Simulation summary

PBEsol run on monoclinic PtCo₃Ge₂Si₂ (#6) finished: cell volume per atom = 12.9 Å³ per atom
rigid-ion Morse (force field) run on Ca2TiSiO6 (P4/mmm) finished: bulk modulus B = 203 GPa; vs observed: Ca2TiSiO6 (Fm-3m): bulk modulus = 185 GPa (in situ X-ray diffraction equation of state)
LDA run on orthorhombic platinum iridium silicide (PtIrSi₂) (#31), (001)-plane biaxial strain: +1% finished: cell volume per atom = 14.5 Å³ per atom
PBEsol run on PdIn3 (Immm) finished: DOS near EF (about ±0.2 eV) = 0.408 states/eV per atom
MACE-MPA-0 (machine-learned potential) run on tetragonal lead bismuth tantalum oxide (Pb₂BiTaO₆) (#123) finished: lowest optical-branch frequency at the BZ center (negative for an imaginary mode) = -248.4 cm⁻¹
optB88-vdW run on Al4SbN3 (Cm), on the lattice of Al4AsN3 finished: DOS near EF (about ±0.2 eV) = 0.149 states/eV per atom
LDA run on Sn3CGe2 (I-4m2) finished: c33 = 106.5 GPa, c44 = 45.15 GPa
r2SCAN run on monoclinic ordered Ge₀.₅Si₂.₅N₄ (#6), (001)-plane biaxial strain: -2% finished: mean in-plane normal stress in the tension-positive convention = -9.773 GPa
LDA run on Zr5TiN6 (P-3m1) finished: calculated energy band gap = 0.00 eV
LDA run on orthorhombic CuIn₂ intermetallic (#65) finished: DOS near EF (about ±0.2 eV) = 0.335 states/eV per atom
LAK run on Li8HfO6 (R-3), at 2.5 GPa (remark: doubtful) finished: electron effective mass = 1.57 m₀
HSE06 run on TiSeTe, isolated sheet (remark: doubtful) finished: valence band maximum below the vacuum level = 5.91 eV
PBE+D3(BJ) run on trigonal ordered WSe₁.₂₅Te₀.₇₅ (#156), (0001)-plane biaxial strain: -3.6% finished: strain perpendicular to the (0001) plane = 1.523 %
PBE run on Li2NbBiO6 (R-3), +3% biaxial strain in the (0001) plane finished: unit-cell parameter a = 5.425 Å, unit-cell edge length c = 14.06 Å, mass per unit volume = 5.724 g/cm^3, average nearest-neighbour interatomic distance = 2.021 Å, minimum first-shell distance around O = 2.005 Å, largest O–ligand distance in the first coordination shell = 2.156 Å
HSE03 run on LuYTa2O8 (C2) finished: calculated direct band gap = 5.591 eV
PBE+D3(BJ) run on rhombohedral ScSbSeTe₂ (#160) finished: heat of formation = -0.77 eV per atom
MACE-MPA-0 (machine-learned potential) run on rhombohedral niobium titanium carbide (NbTi₃C₄) (#166), (0001)-plane biaxial strain: +1% finished: cell volume per atom = 10.6 Å³ per atom
PBEsol run on cubic CdHF (#216) (remark: without LO-TO splitting) finished: maximum zone-center phonon frequency (no LO-TO splitting) = 557 cm⁻¹
LDA run on CsCl-type ruthenium monoaluminide, (111)-plane biaxial strain: +1% finished: lowest optical-branch frequency at the BZ center (negative for an imaginary mode) = 310.3 cm⁻¹
r2SCAN run on monoclinic cobalt zinc vanadium oxide (CoZnV₂O₇) (#5) finished: magnetization M = 0.00 Bohr magnetons per atom
PET-OMat-S (machine-learned potential) run on NiZnGe2 (P-3m1) finished: cell volume per atom = 16.3 Å³ per atom
PET-OMat-S (machine-learned potential) run on Ru2NiSi6 (I4/mmm) (remark: without LO-TO splitting) finished: maximum zone-center phonon frequency (no LO-TO splitting) = 335 cm⁻¹
MACE-MPA-0 (machine-learned potential) run on LiAlHf2O6 (Pmm2) finished: cell volume per atom = 12.9 Å³ per atom
HSE06 run on CdSn2Zn3O6 (Pmm2), at 6 GPa finished: calculated energy band gap = 0.00 eV